Simulation summary

Task: estimate the HSE06@PBE result for a 2D sheet of I1 In1.
Answer: ionization energy 5.0 eV

As measured, unstrained SiC (R3m) has a volume of 10.33 Å³/atom (diffraction).
Q: What does PW91 give for 4H-SiC (+0.8% axial strain in the [1-100] direction)?
A: The volume is 11 Å³ per atom.

Task: estimate the LAK result for gamma-CsSnBr<sub>3</sub>.
Answer: formation energy -1.5 eV per atom

Task: estimate the PBEsol result for Ni1 Sc3 Si3 (C2/m) (under biaxial strain of -3% in the (001) plane).
Answer: longest distance from Ni to its first shell of neighbours 2.408 Å and strain normal to the (001) plane 2.112 %

Task: estimate the PBEsol0 result for Cu1 K5 Sb2 (R-3m) (under biaxial strain of -2.4% in the (0001) plane).
Answer: calculated band gap 2.3 eV

Q: What does PBE give for Si4 Ta1 Ti1 (Amm2) ((001)-plane biaxial strain: +1.5%, cell clamped out of plane)?
A: The density of states within about 0.2 eV of the Fermi level is 0.451 states/eV per atom.

Task: estimate the PBEsol result for Co7 Ir3 (P3m1) (remark: doubtful: the run may have ended in a false, metastable or unconverged electronic or spin state).
Answer: density of states within about 0.2 eV of the Fermi level 1.125 states/eV per atom, spin polarisation near the Fermi level -17.06 % and largest spin moment on one atom 1.752 μB

Task: estimate the PBE result for GaAlN2 (P3m1) (+0.5% biaxial strain in the (0001) plane).
Answer: energy relative to the unstrained cell 0.711 meV/atom and mean in-plane stress, positive in tension 2.092 GPa

Q: What does optB88-vdW give for As3 Rb1 Zn4 (P4/mmm)?
A: The bulk modulus is 32 GPa.

Q: What does LDA give for AuAg2Sn3 (Cmmm)?
A: The density of states within about 0.2 eV of the Fermi level is 0.378 states/eV per atom.

Q: What does LDA give for Al2 B1 In1 P4 (Pm) (lattice fixed to that of InBAl<sub>2</sub>As<sub>4</sub>)?
A: The mean distance to the nearest neighbour is 2.265 Å and the mean distance from the P site to its first shell of neighbours is 2.334 Å.

Q: What does rSCAN give for Ge1 O4 Si1 (Cmmm) (+1.2% axial strain in the [001] direction)?
A: The calculated band gap is 3.7 eV.

Task: estimate the PBE+D3(BJ) result for BiTaSe4 (Cm) (+2% biaxial strain in the (100) plane).
Answer: density of states within about 0.2 eV of the Fermi level 0.339 states/eV per atom, energy relative to the unstrained cell 6.731 meV/atom and mean in-plane stress, positive in tension 2.213 GPa

Task: estimate the PBE result for CdAlInTe4 (I-4).
Answer: calculated band gap 1.3 eV

Q: What does r2SCAN+SOC give for Hf1 N6 Ti4 Zr1 (C2/m) (+2.4% axial strain in the [001] direction)?
A: The density of states within about 0.4 eV of the Fermi level is 0.379 states/eV per atom.

Q: What does PBEsol0 give for Hf3 O8 Ti1 (P4/mmm)?
A: The calculated smallest direct gap is 3.641 eV.

Q: What does LDA give for CaMgNH (I41md) (+1.5% biaxial strain in the (100) plane, other dimensions held)?
A: The calculated band gap is 1.5 eV.

In experiments on unstrained ZnS (phase not stated), the electron mass is 0.28 m_e (300 K).
Task: estimate the PBE result for 8H-ZnS (P63mc) (-1.5% biaxial strain in the (10-10) plane).
Answer: electron effective mass 0.17 electron masses

Q: What does RPBE give for Ag3 As1 Li3 P1 (P3m1) (+1% axial strain in the [0001] direction)?
A: The density of states within about 0.2 eV of the Fermi level is 0.042 states/eV per atom.

Q: What does PET-OMat-S (machine-learned potential) give for C2 V1 Zr1 (P4/mmm)?
A: The volume is 11 Å³ per atom.

Task: estimate the PBEsol result for S5 Sn4 Te3 (Cm).
Answer: density of states within about 0.4 eV of the Fermi level 0.266 states/eV per atom

Task: estimate the PBEsol result for Mn2 Mo1 O7 Ti1 (Cm).
Answer: mean distance from the Ti site to its 4 nearest neighbours 1.848 Å

Q: What does PBE give for delta′-NbN (+2.4% axial strain in the [0001] direction) (remark: without LO-TO splitting)?
A: The highest zone-center phonon is 610 cm⁻¹.

As measured, Mg1 O2 (Pa-3) has an optical gap of 4.41 eV (nanostructure, UV-Vis absorption).
Q: What does HSE06@PBE give for Mg1 O2 (R-3m)?
A: The calculated band gap is 4.6 eV.

Q: What does r²SCAN give for Ge1 O4 Sn1 (Cmmm)?
A: The volume is 11 Å³ per atom.

Task: estimate the LDA result for PtInPb (Imma) (on the lattice of PtCdPb).
Answer: density of states within about 0.2 eV of the Fermi level 0.280 states/eV per atom

Task: estimate the PBE result for Co3NiSi8 (C2/m) (+2.4% biaxial strain in the (100) plane).
Answer: lattice constant a 12.41 Å, lattice constant b 3.886 Å, lattice constant c 6.727 Å, density 4.790 g/cm³, mean distance to the nearest neighbour 2.321 Å and shortest distance from Co to its first shell of neighbours 2.303 Å

Task: estimate the PBE result for wurtzite MgTe (under biaxial strain of +1% in the (0001) plane).
Answer: strain normal to the (0001) plane -0.827 %

Q: What does HSE06@PBE give for Br2 O1 Sr2 (Cmmm) (lattice fixed to that of Ba<sub>2</sub>OBr<sub>2</sub>)?
A: The calculated smallest direct gap is 4.291 eV.

Q: What does LDA give for CdZnSnO4 (Imma)?
A: The volume is 13 Å³ per atom.

Q: What does PBEsol give for Si1 V1 (F-43m) (remark: doubtful: it includes the strain energy of another functional's geometry)?
A: The energy relative to the Cmmm structure is 1495 meV/atom.

Q: What does PBEsol give for Al1 Cu1 (P4/mmm) (under biaxial strain of -2% in the (110) plane)?
A: The density of states within about 0.2 eV of the Fermi level is 0.298 states/eV per atom, the mean Fermi velocity is 9.292 10⁵ m/s, the energy relative to the unstrained cell is 9.080 meV/atom and the mean in-plane stress, positive in tension is -5.867 GPa.